First-principles data

We ran DFT (r2SCAN) on HgSiN₂ in R3m and found that its volume is 12.5 Å³ per atom.
When Ga₃Sb₂As in P3m1 is calculated with DFT (r2SCAN) (remark: doubtful), the density of states within about 0.2 eV of the Fermi level is 0.018 states/eV per atom.
We ran DFT (PBE) on InCu₃O₂ in P2 (under uniaxial strain of +1.2% in the [100] direction) and found that its longest distance from In to its first shell of neighbours is 2.568 Å and its mean transverse strain is -0.606 %.
We ran DFT (PBEsol) on YScGaN₃ in P3m1 ((0001) in-plane biaxial strain of -3.6%) and found that its energy relative to the unstrained cell is 44.68 meV/atom and its mean in-plane stress, positive in tension is -17.93 GPa.
We ran DFT (r2SCAN) on a sheet of Sb4Se3Te3 (+1.5% biaxial strain in its plane) and found that its electron effective mass is 0.13 electron masses.
We ran DFT (r2SCAN) on NaLi3H8N4 in C2 (at 3 GPa) and found that its lowest optical phonon at the zone centre (negative if imaginary) is 57.79 cm⁻¹.
When Gd₂Fe₁₅Ga₂C₃ in R-3m is calculated with PBE+U, the formation energy is -0.12 eV per atom.
We ran DFT (PBE) on LaTiO₃ in P-3m1 (under 2.5 GPa) and found that its volume is 13.1 Å³ per atom. As measured, LaTiO3 (Pm-3m) at ambient pressure has a volume of 12.05 Å³/atom (diffraction).